Computed values

We ran MACE-MPA-0 (machine-learned potential) on tetragonal FeRu (No. 129) (under biaxial strain of -1.5% in the (001) plane) and found that its volume is 12.6 Å³ per atom.
When orthorhombic ordered Mg0.5Zn0.5F2 (No. 65) is calculated with SevenNet-0 (machine-learned potential) (remark: without LO-TO splitting), the ω_max(Γ) is 484 1/cm.
We ran DFT-PBE on tetragonal ordered Ge0.2Si0.8C (No. 119) (remark: doubtful) and found that its electron band mass is 0.30 m₀.
When monoclinic ordered RuGe0.5Si0.5 (No. 4) is calculated with optB88-vdW, the computed energy band gap is 0.15 eV. Experimentally, RuGe0.5Si0.5 (alloy, P213) has a band gap of 0.2 eV (electrical transport).
When monoclinic Mo2SSe2Te (No. 8) (+2.4% axial strain in the [001] direction) is calculated with r2SCAN+D3(BJ), the volume is 21.2 Å³ per atom.
We ran DFT-PBE on tetragonal Pb2AlNbO6 (No. 123) (under biaxial strain of +1.5% in the (001) plane) and found that its harmonic average of the effective mass of holes over crystal directions is 0.405 m₀.
When cubic strontium titanium trioxide (No. 221) (+2% [001] uniaxial strain, lateral dimensions fixed) is calculated with vdW-DF, the electron band mass is 0.62 m₀. In the lab, SrTiO3 (Pm-3m) shows an electron mass of 1.5 mₑ (a cyclotron mass, at a low temperature, by quantum oscillations, on electron-doped single crystals).
When orthorhombic Pb2Mg2SeTe3 (No. 47) is calculated with DFT-r2SCAN, the density ρ is 6.466 g cm⁻³, the mean nearest-neighbour (NN) spacing is 3.047 Å, the lattice parameter a is 4.353 Å, the length of lattice vector b is 6.257 Å, the unit-cell parameter c is 8.720 Å and the mean Mg-site bond distance (CN = 6) is 3.097 Å.
When rhombohedral ZrCo3B2 (No. 166) is calculated with DFT-PBE, the lattice parameter a is 8.402 Å and the unit-cell parameter c is 9.033 Å. In the lab, it shows a = 8.427, c = 9.128 Å (polycrystal, powder XRD).
We ran DFT-r2SCAN on tetragonal RuFeAl2 (No. 123) (under 2 GPa pressure) (remark: doubtful) and found that its maximum site-projected spin moment is 2.013 μB.
We ran DFT (LDA) on rhombohedral tantalum(IV) selenide (No. 166) and found that its ΔE_f is -0.82 eV/atom.
We ran DFT-PBEsol on monoclinic Fe4CoNi (No. 6) and found that its volume is 10.9 Å³ per atom.
We ran DFT-PBE on tetragonal ordered Cd0.5Hg0.5Te (No. 115) and found that its volume is 36.6 Å³ per atom.
When cubic titanium(IV) carbide (under 5 GPa pressure) is calculated with AM05, the volume is 9.7 Å³ per atom. In experiments on TiC (Fm-3m) at ambient pressure, the volume is 10.13 Å³/atom (diffraction).
When thenardite (disodium sulfate) (No. 70) (+2% axial strain in the [100] direction) is calculated with DFT (LDA), the volume is 12.0 Å³ per atom. Measurements on unstrained Na2SO4 (Fddd) find a volume of 12.67 Å³/atom (diffraction).
When hexagonal La2TiN2S2 (No. 187) is calculated with PET-MAD-S 1.6 (machine-learned potential), the ΔE_f is -1.51 eV/atom.
We ran revPBE on fluorite magnesium difluoride (No. 225) and found that its lowest zone-center optical phonon frequency (negative if imaginary) is 210.9 1/cm.
We ran DFT-r2SCAN on MoO3 (Cmcm) (remark: doubtful: it includes the strain energy of another functional's geometry) and found that its total energy with respect to the Pnma structure is 20.06 meV per atom.
We ran DFT-PBEsol on monoclinic HfGeSi4N8 (No. 6) (under biaxial strain of +1.2% in the (001) plane) and found that its first-shell Hf bond distance (max.) is 2.020 Å and its lattice strain Δd/d_0 of the (001) planes is -0.835 %.
We ran PET-MAD-S 1.6 (machine-learned potential) on monoclinic Nb3AsP2 (No. 8) (under biaxial strain of +4.5% in the (001) plane) and found that its volume is 17.4 Å³ per atom.
When Hg3Bi2 (Pn-3m) is calculated with DFT-PBE (remark: doubtful: it includes the strain energy of another functional's geometry), the ΔE_f is 0.24 eV/atom.
When orthorhombic ordered AlP0.25As0.75 (No. 25) is calculated with DFT-r2SCAN, the volume is 22.2 Å³ per atom.
When HfGeSi2O8 (Pmmm) is calculated with DFT-PBE, the computed minimum vertical band gap is 1.577 eV.
We ran HSEsol on Sc2GeSb2Te7 (P-3m1) and found that its computed minimum vertical band gap is 0.760 eV.
When rhombohedral MgZnSSe (No. 160) is calculated with DFT-PBEsol, the ΔE_f is -1.03 eV/atom.
When tetragonal WGeSi (No. 99) is calculated with DFT-PBE (remark: doubtful: it includes the strain energy of another functional's geometry), the ΔE_f is -0.09 eV/atom.
When Ti2Ru4IrAl3 (P4mm) is calculated with PET-OMat-S (machine-learned potential), the volume is 14.0 Å³ per atom.
We ran DFT (LDA) on TiGa (P4/nmm) (on the lattice of TiAl) and found that its DOS near E_F (about ±0.2 eV) is 0.957 states/eV per atom and its average v_F is 2.617 10⁵ m/s.
We ran SevenNet-l3i5 (machine-learned potential) on Cu3Au-type PtNi3 and found that its volume is 12.2 Å³ per atom.
When Fe3AuSi6 (R-3m) is calculated with DFT-PBE, the lattice parameter a is 3.670 Å and the unit-cell parameter c is 35.70 Å.
When tetragonal YBiV2O8 (No. 119) (under biaxial strain of +3% in the (110) plane) is calculated with CHGNet 0.3.0 (machine-learned potential), the volume is 14.6 Å³ per atom.
When monoclinic ordered Ta1.5Nb0.5O5 (No. 6) (under biaxial strain of +2.4% in the (001) plane) is calculated with DFT-r2SCAN, the computed minimum vertical band gap is 3.270 eV.